monoclinic TlAg3Se2 (C2/m)
functional: MACE-MPA-0 (machine-learned potential)
bulk elastic modulus: 31 GPa

rhombohedral ordered InP0.2As0.2Sb0.6 (R3m)
functional: PBEsol
cell parameter a: 4.460 Å
c-axis length: 54.73 Å
calculated density: 5.522 g/cm³
avg. NN distance rNN: 2.684 Å
minimum distance between any two atoms: 2.551 Å

ilmenite-type ZnSnO3, (0001) surface plane, 4.7-Å-thick slab
functional: rigid-ion Morse (force field)
surface energy σ: 0.8 J m⁻²

monoclinic ordered NbAs0.75P0.25 (Cm), Se_P center, substitution level 1/6
functional: r2SCAN+D3(BJ)-ATM
remark: doubtful: it includes the strain energy of another functional's geometry
ΔE_sub: 0.5 eV

orthorhombic HfSnO4 (Cmmm)
functional: HSE06@PBE
theoretical band gap: 4.4 eV

rhombohedral CaAg4Bi2 (R-3m), (10-10) surface plane, 5.6-Å-thick slab
functional: PBE
density of states within about 0.2 eV of the Fermi energy: 0.400 states/eV per atom

rhombohedral ordered HgS0.5Te0.5 (R3m), (11-20) surface plane, 4.3-Å-thick slab
functional: PBE+D3
conduction band minimum below the vacuum level: 3.8 eV

CuNi3Sn2 (Immm), (001) surface, 12.8 Å film
functional: PBEsol
density of states within about 0.2 eV of the Fermi energy: 0.773 states/eV per atom

rhombohedral MnBi2Te4 (R-3m)
functional: PBE+D3(BJ)
remark: not the ground state
cell parameter a: 4.280 Å
c-axis length: 40.42 Å
calculated density: 7.639 g/cm³
avg. NN distance rNN: 2.973 Å
average interlayer spacing: 13.47 Å
expt.: a = 4.324, c = 40.888 Å (295 K, X-ray powder diffraction)

orthorhombic ordered Mg0.5Zn0.5O (Pmn2_1)
functional: SCAN
theoretical band gap: 2.3 eV
expt.: Mg0.5Zn0.5O (alloy): band gap = 4.5 eV (film, metastable solid solution)

InSe (Pnnm), (001) surface, 12.4 Å film
functional: HSE06@PBE
theoretical band gap: 1.7 eV
expt.: bulk InSe (phase not stated): band gap = 1.26 eV (direct)

trigonal ordered In0.5Ga0.5S0.25Se0.75 (P3m1), Pb_Ga center (next to 1 In and 3 Se), (0001) biaxial strain ε∥ = +1% (ordered-cell indexing), 1 of 8 sublattice sites
functional: PBE+D3(BJ)
ΔE_sub: 1.3 eV